Formula	Space group	Case	Functional	Remark	Calculated E_gap [eV]	experiment
ScInN2	No. 59	uniaxial [001] strain of -1%	DD-r²SCANH	-	2.97	-
GaSb-I	-	-	B1WC	-	0.82	band gap 0.72 eV (zinc blende, 300 K, optical absorption)
Ga4Se3S5	No. 1	(001)-plane biaxial strain: -1.2%	PBEsol	-	0.96	-
TiMn2	No. 139	-	WC	-	0.00	-
CdZn4S3Se2	R3m	-	HSE06	-	2.31	-
GeSi13	No. 160	-	LC-ωPBE	-	5.24	-
K6Au2SeS3	No. 146	-	PBEsol	-	2.39	-
CuAu-type InCuS2	-	-	PBEsol	-	0.00	InCuS2 (tetragonal, I-42d): band gap 1.5 eV (direct)
TaAg3	No. 187	-	HSE06	-	0.00	-
Ti2PtPdIn2	No. 187	-	HSE06	-	0.00	-
cubic BaZrO3	Pm-3m	-	r²SCAN0	-	5.87	band gap 5.0 eV (perovskite, powder, optical spectroscopy)
Al4GaN5	No. 71	(001)-plane biaxial strain: -3.6%	revPBE0+SOC	-	5.26	-
PbSi3	No. 12	-	LDA	-	0.00	-
KGaSnSeS3	No. 1	in the KGaGeSeS3 lattice	HSE06	-	3.12	-
Ru3Zn2Si	Cmmm	-	r²SCAN	-	0.00	-
Ca4H3F5	No. 215	-	HSE06	-	6.33	-
Ba2SnPbO6	No. 12	uniaxial [100] strain of -2%	DD-r²SCANH	-	2.06	-
SnSi5C6	No. 156	-	PBEsol	-	0.66	-
MoSi2-type Au2Al	-	(001)-plane biaxial strain: -1%	PBEsol+SOC	-	0.00	unstrained Au2Al (phase not stated): band gap 0 eV (metallic, no gap)
Cd3SbBr2Cl	Pm	-	r²SCAN	-	1.04	-
FrInS2	No. 15	-	optB86b-vdW	-	2.20	-
Li2YRhO4	No. 10	-	M06-HF	-	11.47	-
PbSnSSe	P2/m	-	r²SCAN+rVV10+SOC	doubtful: the gap is so narrow that the bands may be crossed or inverted	0.14	-
Ba2CaWO6	C2/m	-	r²SCAN+rVV10	-	3.35	Ba2CaWO6 (I4/m): optical gap 3.6 eV (at room temperature, from the onset of optical absorption)
TaSiAs	No. 129	-	TASK	-	0.00	-
Na3AuC4N4	No. 161	-	r²SCAN0	-	6.55	-
RbNaCdTe2	No. 119	-	AM05	-	1.09	-
Al4N3P	No. 215	(001)-plane biaxial strain: +0.75%	PBEsol	-	0.00	-
SiGeTe2I2	No. 2	-	GW (G0W0 from r²SCAN)	-	1.61	-
CsRbLi2Te2	No. 99	-	HSE06	-	2.98	-
CaHe2TiF6	Fm-3m	-	DD-RSH-CAM	-	12.03	-
HfTiZn4	No. 47	-	r²SCAN	-	0.00	-